PBE predicts that ScPb2TaO6 (space group Amm2) (-1% biaxial strain in the (001) plane) has a calculated band gap of 2.9 eV.
HSE06@PBE gives ordered Ge0.5Si0.5O2 (space group C2, #5) (-1.5% axial strain in the [001] direction) a calculated band gap of 6.2 eV.
PBE+D3(BJ) predicts that RbTlBi2O4 (space group C2) (+2% uniaxial strain along [100]) has a calculated band gap of 2.1 eV.
r²SCAN gives 1T-hafnium(IV) sulfide (space group P-3m1, #164) a calculated band gap of 1.0 eV. In experiments on HfS2 (P-3m1), the band gap is 1.99 eV (1T, CdI2-type, 300 K, optical absorption).
revPBE gives Nb2O5 (space group Cmmm) (-1.2% uniaxial strain along [100]) a calculated band gap of 1.6 eV. In experiments on unstrained Nb2O5 (amorphous), the band gap is 3.4 eV.
SCAN gives Mg2Co3Pd3C2 (space group P-4m2, #115) a calculated band gap of 0.0 eV.
PBE0 predicts that scandium orthotantalate (ScTaO4) (space group C2/c, #15) has a calculated band gap of 6.2 eV.
HSE06@PBE predicts that MgZn5O6 (space group P3m1, #156) has a calculated band gap of 2.9 eV.
LDA gives MgTiGeO5 (space group Amm2, #38) (ε_biax = +2.4% in the (010) plane) a calculated band gap of 2.6 eV.
HSE06@PBE predicts that Si2GeO6 (space group C2, #5) (ε_biax = +1.6% in the (010) plane) has a calculated band gap of 6.4 eV.
PBE+D3(BJ) predicts that HfVS4 (space group P-6m2) (spins alternating (0001) planes) has a calculated band gap of 0.0 eV.
optB88-vdW gives Ba3Zr2O7 (space group I4/mmm) (+3% shear strain between [110] and [001]) a calculated band gap of 3.1 eV.
revTPSS gives La3Zr3In2C2 (space group P-4m2, #115) a calculated band gap of 0.0 eV.
optB88-vdW gives ordered Ta0.5Nb0.5WS2Se2 (space group P-6m2, #187) a calculated band gap of 0.0 eV.
PBE gives ordered Mg0.5Zn0.5O (space group P3m1, #156) ((0001) in-plane biaxial strain of +3%, no out-of-plane cell relaxation) a calculated band gap of 1.6 eV. As measured, Mg0.5Zn0.5O (alloy) has a band gap of 4.5 eV (film).
revTPSS predicts that PtPdNi2Ge4 (space group Pm, #6) (applied [100]–[010] shear of +1.5%) has a calculated band gap of 0.0 eV.
HSEsol predicts that ordered Sn0.5Si0.5O2 (space group Cmmm, #65) has a calculated band gap of 3.6 eV.
PBE predicts that KTiOSe (space group Pmm2) (-1.5% biaxial strain in the (100) plane) has a calculated band gap of 0.0 eV.
HSE06@PBE gives SrWO4 (space group I41/amd) (on the lattice of CaWO4) a calculated band gap of 6.3 eV.
PBE0@PBE gives ordered Sn0.5Ge0.5O2 (space group Cmmm, #65) ((001) in-plane biaxial strain of +2%, no out-of-plane cell relaxation) a calculated band gap of 3.1 eV.
PBE gives CoPt2Ni (space group Cmmm, #65) (ε_biax = +0.75% in the (100) plane) (remark: not the ground state) a calculated band gap of 0.0 eV.
PBEsol predicts that RuMoN2 (space group R-3m, #166) (at a pressure of 6 GPa) has a calculated band gap of 0.0 eV.
HSE03 predicts that ZnCdCuO3 (space group P4mm, #99) has a calculated band gap of 0.0 eV.
HSE06@PBE gives Ca2Ta2O7 (space group Fd-3m) (+1.5% biaxial strain in the (111) plane) a calculated band gap of 4.3 eV.
GW (G₀W₀@PBE) predicts that anhydrous lithium hydroxide (LiOH) (space group P4/nmm, #129) (-0.75% axial strain in the [100] direction) has a calculated band gap of 7.5 eV.
PBEsol predicts that delta-AuSn (space group P6_3/mmc, #194) (-2% axial strain in the [11-20] direction) has a calculated band gap of 0.0 eV. Experiment gives unstrained AuSn (B8_1, P63/mmc) a band gap of 0 eV (a metal, no gap).
WC gives HfWNi2 (space group Pmmm, #47) a calculated band gap of 0.0 eV.
PBE predicts that PtPdSi2 (space group Pmn21) (-1.5% uniaxial strain along [100]) has a calculated band gap of 0.0 eV.
r²SCAN predicts that Bi3AsSeTe5 (space group Cm) has a calculated band gap of 0.7 eV.
HSE06@PBE predicts that strontium magnesium tungstate (Sr2MgWO6) (space group P4/mcc, #124) has a calculated band gap of 3.3 eV. In experiments on Sr2MgWO6 (phase not stated), the optical gap is 3.6 eV (absorption onset, approximate).
HSEsol predicts that 1T-TiTe2 (space group P-3m1) has a calculated band gap of 0.0 eV. As measured, it has a band gap of 0 eV (metallic, no gap).
SCAN predicts that Ta2Te (space group P4/nmm, #129) has a calculated band gap of 0.0 eV.